Simulation summary

Crystal, Space group, Case, Functional, Remark, Result, measured
NiWO4, #13, "bismuth-for-nickel substitution, site fraction 1/4", B3LYP, not the ground state; doubtful: the cell isn't fully relaxed, calculated widest band gap in the vicinity of the Fermi level 2.461 eV; calculated occupied-unoccupied gap 0.694 eV; net spin magnetisation per cell 5 μB; largest local spin magnetic moment μ_spin 1.681 μB, "undoped NiWO4 (monoclinic wolframite, P2/c): band gap = 3.0 eV (powder, 300 K, optical absorption)"
KOsF6, R-3, "neutral F vacancy, 24-atom cell", HSE06 hybrid DFT, -, calculated widest band gap in the vicinity of the Fermi level 1.693 eV; calculated occupied-unoccupied gap 1.693 eV; net spin magnetisation per cell 8 μB; largest local spin magnetic moment μ_spin 1.478 μB, -
Ba2CdH6, #139, -, HSE06 hybrid DFT, -, calculated widest band gap in the vicinity of the Fermi level 2.214 eV; calculated occupied-unoccupied gap 2.214 eV, -
Mg7ZnO8, #123, "neutral oxygen vacancy (site 3 of 4), 32-atom supercell", HSE06 hybrid DFT, -, calculated widest band gap in the vicinity of the Fermi level 2.717 eV; calculated occupied-unoccupied gap 2.717 eV, -
beta-Al2TiO5, Cmcm, "Cu substituting for Al, 1 in 12", r2SCAN+rVV10, -, calculated widest band gap in the vicinity of the Fermi level 2.114 eV; calculated occupied-unoccupied gap 0.760 eV, -
In4PAs3, #17, "tellurium-for-arsenic substitution (site 3 of 3), site fraction 1/12", HSE06 hybrid DFT, -, calculated widest band gap in the vicinity of the Fermi level 0.444 eV; calculated occupied-unoccupied gap 0.000 eV, -
CaWO4, #88, "antimony-for-tungsten substitution, dopant: Sb, 12.5%", HSE06 hybrid DFT, -, calculated widest band gap in the vicinity of the Fermi level 5.170 eV; calculated occupied-unoccupied gap 0.000 eV; net spin magnetisation per cell 1 μB; largest local spin magnetic moment μ_spin 0.115 μB, -
SrGa2O4, #40, "neutral oxygen interstitial, 42-atom supercell", HISS, -, calculated widest band gap in the vicinity of the Fermi level 3.626 eV; calculated occupied-unoccupied gap 3.626 eV; net spin magnetisation per cell 2 μB; largest local spin magnetic moment μ_spin 1.468 μB, undoped SrGa2O4 (phase not stated): optical gap = 4.7 eV (optical absorption)
CsKCdSn, #38, "neutral cesium interstitial, 32-atom supercell", HSE06 hybrid DFT, -, calculated widest band gap in the vicinity of the Fermi level 0.529 eV; calculated occupied-unoccupied gap 0.000 eV, -
In4P3Sb, #1, "neutral phosphorus vacancy (site 1 of 3), 32-atom supercell", HSE06 hybrid DFT, "doubtful: a missing or small moment may come from starting with too little spin, or none", calculated widest band gap in the vicinity of the Fermi level 0.385 eV; calculated occupied-unoccupied gap 0.000 eV; net spin magnetisation per cell 0.000 μB; largest local spin magnetic moment μ_spin 0.000 μB, -
Se2S, #5, "antimony-for-sulfur substitution, site fraction 1/18", PBEsol+D3, -, calculated widest band gap in the vicinity of the Fermi level 0.539 eV; calculated occupied-unoccupied gap 0.000 eV, -
MnHgC4N4Se4, #82, "boron-for-carbon substitution, site fraction 1/8", HSE06 hybrid DFT, doubtful: it relaxed to a cell whose proportions differ from the given one's by over 8%, calculated widest band gap in the vicinity of the Fermi level 2.161 eV; calculated occupied-unoccupied gap 2.161 eV; net spin magnetisation per cell 9 μB; largest local spin magnetic moment μ_spin 4.255 μB, -
MgZrIrAl, #216, -, GLLB-SC, -, calculated widest band gap in the vicinity of the Fermi level 1.495 eV; calculated occupied-unoccupied gap 1.495 eV, -
HfS3, #11, "bismuth-for-sulfur substitution (site 3 of 3), site fraction 1/24", HSE06+D3(BJ), doubtful, calculated widest band gap in the vicinity of the Fermi level 0.494 eV, undoped HfS3 (P21/m): band gap = 1.95 eV
La2MoO6, I41/acd, "W substituting for Mo, 1 in 4", GGA-PBEsol, -, calculated widest band gap in the vicinity of the Fermi level 2.649 eV; calculated occupied-unoccupied gap 2.649 eV, "La2MoO6 (I41/acd): optical gap = 3.65 eV (at an unstated temperature, by reflection spectroscopy, on a powder)"
Ga16BiSe15, P3m1, -, HSE06+D3(BJ), doubtful, calculated widest band gap in the vicinity of the Fermi level 1.537 eV, -
Ca4Bi2O, I4/mmm, -, HSE06 hybrid DFT, -, calculated widest band gap in the vicinity of the Fermi level 1.444 eV; calculated occupied-unoccupied gap 1.444 eV, -
MgNiO3, #148, -, PBEsol+U, -, calculated widest band gap in the vicinity of the Fermi level 1.593 eV; calculated occupied-unoccupied gap 1.593 eV, -
RbBiF6, #148, -, r2SCAN0, -, calculated widest band gap in the vicinity of the Fermi level 6.780 eV; calculated occupied-unoccupied gap 6.780 eV, -
In3AlSb4, Amm2, "neutral Al-on-In antisite (site 2 of 2), 32-atom cell", DD-RSH-CAM, -, calculated widest band gap in the vicinity of the Fermi level 0.590 eV; calculated occupied-unoccupied gap 0.590 eV, -
SnSiGe2, #8, "neutral tin antisite on the silicon site (site 2 of 4), 32-atom supercell", r2SCAN meta-GGA, -, calculated widest band gap in the vicinity of the Fermi level 0.302 eV; calculated occupied-unoccupied gap 0.302 eV, -
LaAuSTe, #57, -, DD-PBE0, -, calculated widest band gap in the vicinity of the Fermi level 1.094 eV; calculated occupied-unoccupied gap 1.094 eV, -
Pb8S5Se3, #2, -, HSE06 hybrid DFT, -, calculated widest band gap in the vicinity of the Fermi level 0.837 eV; calculated occupied-unoccupied gap 0.837 eV, -
Ga3AlP3Sb, #38, -, DD-PBE0, -, calculated widest band gap in the vicinity of the Fermi level 0.624 eV; calculated occupied-unoccupied gap 0.624 eV, -
huntite (CaMg3C4O12), -, "phosphorus-for-oxygen substitution (site 2 of 3), site fraction 1/24", PBEsol+D3(BJ), doubtful, calculated widest band gap in the vicinity of the Fermi level 1.669 eV, -
SrClBr, #6, -, GGA-PBEsol, -, calculated widest band gap in the vicinity of the Fermi level 4.724 eV; calculated occupied-unoccupied gap 4.724 eV, -
InAl3N4, #6, "carbon-for-nitrogen substitution (site 4 of 4), dopant: C, 25%", GGA-PBEsol, -, calculated widest band gap in the vicinity of the Fermi level 0.893 eV; calculated occupied-unoccupied gap 0.000 eV, -
enargite-type Cu3PS4, -, "antimony-for-phosphorus substitution, site fraction 1/8", DD-r2SCANH, -, calculated widest band gap in the vicinity of the Fermi level 1.615 eV; calculated occupied-unoccupied gap 1.615 eV, -
TaS2H, #160, -, DD-r2SCANH, -, calculated widest band gap in the vicinity of the Fermi level 2.807 eV; calculated occupied-unoccupied gap 2.807 eV, -
ZnN6, #5, "arsenic-for-zinc substitution, site fraction 1/4", HSEsol, doubtful: the cell isn't fully relaxed, calculated widest band gap in the vicinity of the Fermi level 1.837 eV; calculated occupied-unoccupied gap 1.837 eV; net spin magnetisation per cell 1 μB; largest local spin magnetic moment μ_spin 0.249 μB, -
Cs2PdH2, #139, -, optB88-vdW, -, calculated widest band gap in the vicinity of the Fermi level 1.342 eV; calculated occupied-unoccupied gap 1.342 eV, -
CsCr5S8, #12, -, BEEF-vdW, not the ground state, calculated widest band gap in the vicinity of the Fermi level 0.496 eV; calculated occupied-unoccupied gap 0.496 eV, -